Simulation summary

Ti3RuO8 (space group #8)
functional: r2SCAN+U
largest local moment: 1.02 Bohr magnetons

epsilon-InSe (space group #187)
functional: r2SCAN+rVV10
rigidity modulus: 15 GPa
Young's modulus E: 39 GPa

BaZr(BO3)2 (space group #11)
functional: r²SCAN
rigidity modulus: 54 GPa
Young's modulus E: 135 GPa

PdB (space group #10)
functional: r²SCAN
calculated density: 8.64 g/cm3
energy relative to competing phases: 130 meV/atom
cohesive energy: 5.22 eV/atom
Fermi-level density of states: 0.15 per eV per atom

Be19N12S (space group #194)
functional: HSE06
calculated E_gap: 4.45 eV

Sc2GaN3 (space group #10)
functional: r²SCAN
volume: 11.5 Å^3/atom

Ba3ZrO5 (space group #129)
functional: r²SCAN
calculated density: 5.93 g/cm3
energy relative to competing phases: 14 meV/atom
cohesive energy: 6.12 eV/atom

Fe5GeSi4 (space group #166), u: 7.3, double counting: fixed, bands: pbesol, kelvin: 600
functional: PBEsol+DMFT at 600 K with U = 7.3 eV and a fixed double counting, paramagnetic
charge gap of the paramagnetic DMFT solution: 0.0 eV
DMFT mass enhancement: 1.54
DMFT Sommerfeld coefficient Cel/T per formula unit: 16.7 mJ/(mol K²)
largest long-lived local moment along one axis in paramagnetic DMFT: 0.45 Bohr magnetons
largest equal-time local moment along one axis in DMFT: 1.70 Bohr magnetons

Ti2Nb7WTe4Se12 (space group #187), double counting: fixed, kelvin: 600
functional: PBEsol+DMFT at 600 K with a fixed double counting, paramagnetic
charge gap of the paramagnetic DMFT solution: 0.0 eV
DMFT mass enhancement: 2.70
DMFT Sommerfeld coefficient Cel/T per formula unit: 160.4 mJ/(mol K²)
largest long-lived local moment along one axis in paramagnetic DMFT: 1.00 Bohr magnetons
largest equal-time local moment along one axis in DMFT: 1.72 Bohr magnetons

half-Heusler TiFeSb, j: 0.4, double counting: fixed, bands: r2scan, kelvin: 600
functional: r2SCAN+DMFT at 600 K with J = 0.4 eV and a fixed double counting, paramagnetic
charge gap of the paramagnetic DMFT solution: 0.0 eV
largest long-lived local moment along one axis in paramagnetic DMFT: 0.60 Bohr magnetons
largest equal-time local moment along one axis in DMFT: 1.63 Bohr magnetons

AgScIr2O6 (space group C2/m)
functional: r²SCAN
calculated density: 7.04 g/cm3
energy relative to competing phases: 240 meV/atom
cohesive energy: 5.15 eV/atom
Fermi-level density of states: 0.42 per eV per atom

Th2IrTe (space group #194)
functional: r2SCAN+rVV10
rigidity modulus: 24.8 GPa
Young's modulus E: 68.2 GPa

LaZrF7 (space group #12)
functional: r2SCAN+rVV10
formation energy from the elements: -4.12 eV/atom

CoGa4Al (space group #140)
functional: r2SCAN+DMFT at 600 K with a fixed double counting
magnetic-ion character at the poorer band edge in DMFT, set to 0 if gapless or if a wide band determines the gap: 0.00 %

NiPtGeO5 (space group P21/c)
functional: r2SCAN+U
volume: 10.0 Å^3/atom

Ca3RuInP4 (space group C2/m)
functional: r²SCAN
calculated density: 3.83 g/cm3
energy relative to competing phases: 56 meV/atom
cohesive energy: 4.19 eV/atom
Fermi-level density of states: 0.15 per eV per atom

RbCuCoF6 (space group #1)
functional: r2SCAN+U
largest local moment: 3.06 Bohr magnetons
net magnetization: 0.00 T
ferromagnetic stabilization energy relative to the lowest competing magnetic order: -32 meV per magnetic atom

YTiNb (space group #6)
functional: r²SCAN
volume: 22.5 Å^3/atom

NH4CrCl3 (space group #14)
functional: HSE06
calculated minimum vertical gap between the valence and conduction bands: 3.71 eV

LiMnC (space group #129)
functional: PBEsol
formation energy from the elements: -0.04 eV/atom

AlB3N4 (space group P-43m)
functional: r²SCAN
rigidity modulus: 253 GPa
Young's modulus E: 601 GPa

Ru3O8 (space group #14)
functional: r²SCAN
bulk modulus B: 121 GPa

B-Nb2O5 (space group #15)
functional: r²SCAN
volume: 12.1 Å^3/atom
experimental value: volume 11.91 Å³/atom (diffraction)

Ti3O (space group #194)
functional: r²SCAN
total magnetic moment per atom: 0.00 μB per atom

calcium ferrite-type CaAl2O4
functional: r²SCAN
volume: 9.4 Å^3/atom
experimental value: CaAl2O4 (P21/c): volume 12.73 Å³/atom (diffraction)

WNiRu (space group #63)
functional: r²SCAN
formation energy from the elements: 0.07 eV/atom

Sr2MgP2 (space group #36)
functional: r2SCAN+rVV10
calculated density: 3.26 g/cm3
energy relative to competing phases: -26 meV/atom
cohesive energy: 3.80 eV/atom

SrCuC (space group #1)
functional: r²SCAN
formation energy from the elements: -0.08 eV/atom

Fe3Pt8Al (space group C2/m)
functional: r²SCAN
total magnetic moment per atom: 1.00 μB per atom

alpha-AuSe (space group C2/m)
functional: optB86b-vdW
formation energy from the elements: -0.05 eV/atom
experimental value: AuSe (β, C2/m): formation enthalpy -3.9 kJ/mol (298 K)

Ba2MoN2 (space group P-6)
functional: r²SCAN
total magnetic moment per atom: 0.00 μB per atom

MnCoP (space group #62)
functional: r²SCAN
volume: 11.3 Å^3/atom
experimental value: volume 11.64 Å³/atom (diffraction)